Calculated properties

monoclinic K$_{3}$Sr$_{16}$Sm$_{5}$As$_{2}$S$_{22}$ (C2/m, no. 12) by r2SCAN+rVV10 (remark: 4f moments left out) -> net magnetic moment 0.00 μB per atom
orthorhombic CaYSi$_{2}$ (Amm2, no. 38) by DFT (r2SCAN) -> net magnetic moment 0.00 μB per atom
orthorhombic BaCu$_{10}$MnSb$_{4}$S$_{13}$ (Fmm2, no. 42) by hybrid DFT (HSE06) -> net magnetic moment 0.17 μB per atom
orthorhombic Mg$_{2}$PN$_{3}$ (Cmc2$_{1}$, no. 36) by r2SCAN+rVV10 -> net magnetic moment 0.00 μB per atom
tetragonal AcNiGa (P4/nmm, no. 129) by DFT (r2SCAN) -> net magnetic moment 0.00 μB per atom
hexagonal DyPdSb (P6$_{3}$mc, no. 186) by DFT (r2SCAN) (remark: 4f moments left out) -> net magnetic moment 0.00 μB per atom
La3Y2Al3O12 (Ia-3d) by DFT-PBEsol -> net magnetic moment 0.00 μB per atom
triclinic Sr$_{4}$Mg$_{2}$WTeO$_{12}$ (P-1, no. 2) by r2SCAN+rVV10 -> net magnetic moment 0.00 μB per atom
Heusler Ni$_{2}$CuSn by hybrid DFT (HSE06) -> net magnetic moment 0.00 μB per atom
CeAl2 (I41/amd) by DFT (r2SCAN) -> net magnetic moment 0.00 μB per atom
hexagonal TlSi$_{3}$As$_{3}$ (P6$_{3}$/m, no. 176) by r2SCAN+rVV10 -> net magnetic moment 0.00 μB per atom
orthorhombic Ta$_{2}$MoBSb (Cmcm, no. 63) by r2SCAN+rVV10 -> net magnetic moment 0.00 μB per atom
heterogenite-2H (CoO$_{2}$H) by r2SCAN+rVV10 -> net magnetic moment 0.00 μB per atom
MgHfF6 (Fm-3m) by DFT (r2SCAN) -> net magnetic moment 0.00 μB per atom
M'-GdTaO$_{4}$ by hybrid DFT (HSE06) (remark: the magnetic order is undecided) -> net magnetic moment 0.00 μB per atom [experiment: GdTaO4 (C2/c): saturation moment per atom = 1.147 μB (powder, saturating magnetisation at 2 K and 9 T)]
MgVO2 (R-3m) by HSEsol -> net magnetic moment 0.00 μB per atom